First-principles data

r²SCAN gives CoPt2NiSi2 (R3m) a volume of 14.2 Å³/atom.
GFN1-xTB (tight binding) predicts that Mo3WS8 (Imm2) (+0.5% uniaxial strain along [100]) (remark: doubtful: it relaxed to a cell whose proportions differ from the given one's by over 8%) has a volume of 17.6 Å³/atom.
PET-OMat-S (machine-learned potential) gives YbMg2Sb2 (P-3m1) (-0.75% biaxial strain in the (0001) plane) (remark: doubtful: it relaxed to a cell whose proportions differ from the given one's by over 8%) a volume of 26.7 Å³/atom. Measurements on unstrained YbMg2Sb2 (P-3m1) find a volume of 28.24 Å³/atom (diffraction).
GGA-PBEsol gives beta-cobalt metal (FM state) a volume of 10.4 Å³/atom. As measured, Co (Fm-3m) has a volume of 11.13 Å³/atom (diffraction).
MACE-MPA-0 (machine-learned potential) predicts that D022 VNi3 (I4/mmm) (at 16 GPa) has a volume of 10.6 Å³/atom. Experiment gives VNi3 (I4/mmm) at ambient pressure a volume of 11.14 Å³/atom (diffraction).
GGA-PBEsol predicts that CuGaSe2 (P63/mmc) (+1.5% biaxial strain in the (0001) plane) has a volume of 23.1 Å³/atom. Experimentally, unstrained CuGaSe2 (I-42d) has a volume of 21.76 Å³/atom (293 K, diffraction).
PET-MAD-S 1.6 (machine-learned potential) predicts that C6 Ta4 Ti1 W1 (C2/m) ((100) biaxial strain, ε = +1.2%) has a volume of 10.9 Å³/atom.
GGA-PBE predicts that lutetium orthoniobate (P-4m2) (external pressure of 5 GPa) has a volume of 11.2 Å³/atom.
GGA-PBE predicts that Na2TaNbO6 (R3) (+0.75% uniaxial strain along [0001]) has a volume of 12.3 Å³/atom.
GGA-PBEsol gives Ag1 In1 O1 (P-42m) a volume of 19.7 Å³/atom.
GGA-PBEsol gives C1 Ge2 Si2 Sn1 (P3m1) (external pressure of 5 GPa) a volume of 18.4 Å³/atom.
GGA-PBEsol gives Nb1 Ti1 (Cmmm) a volume of 16.9 Å³/atom.